Computed values

MACE-MPA-0 (machine-learned potential) gives BiNdNaI (space group P4/mmm, no. 123) a modulus of rigidity (Hill average) of 16.35 GPa, a Young's modulus (Voigt–Reuss–Hill average) of 42.49 GPa, an elastic constant C11 of 60.47 GPa, an elastic constant C12 of 36.03 GPa, an elastic constant C13 of 15.73 GPa and an elastic constant C33 of 63.17 GPa. PBE0@PBE predicts that alpha-cristobalite SiO2 (space group P41212, no. 92) has a theoretical Eg^dir of 8.197 eV. Experimentally, SiO2 (P42/mnm) has an optical gap of 8.75 eV (single crystal, 290 K, optical absorption threshold). r2SCAN predicts that γ-Si3N4 (space group Fd-3m, no. 227) ((001) in-plane biaxial strain of -0.75%) has an average volume per atom of 8 Å³/atom. Measurements on unstrained Si3N4 (P63/m) find a volume of 10.39 Å³/atom (150 K, diffraction). PBE gives In4Ru2V2Hf3 (space group Pbam, no. 55) an average volume per atom of 19 Å³/atom. PBE predicts that a nanosheet of SnO (+2.25% in-plane uniaxial strain perpendicular to the shortest lattice vector) has an EA of 2.3 eV. GW (G₀W₀@PBE) gives h-BN (at 3 GPa) a theoretical electronic band gap of 4.8 eV. In the lab, BN (hexagonal, P63/mmc) at ambient pressure shows a band gap of 5.9 eV (direct). PBE+U predicts that FeBiSc2O6 (space group Cm, no. 8) ((001) in-plane biaxial strain of -1%) has a maximum local spin moment of 3.749 Bohr magnetons. PBEsol+D3(BJ) predicts that SnPdCuAg (space group R3m, no. 160) (at 9 GPa) has a theoretical electronic band gap of 0.0 eV. PBE gives Mn2TiP12 (space group C2/c, no. 15) an average volume per atom of 15 Å³/atom. PBEsol gives ordered Ta0.5Nb0.5Ru3 (space group P4/mmm, no. 123) (-0.75% [100] uniaxial strain) (remark: doubtful) an E_strained − E_unstrained of 0.725 meV per atom. PBEsol predicts that LuTlTe2 (space group R-3m, no. 166) has an average volume per atom of 32 Å³/atom. PBE predicts that NiFe3P2 (space group Pmc21, no. 26) has a formation enthalpy of -0.5 eV atom⁻¹.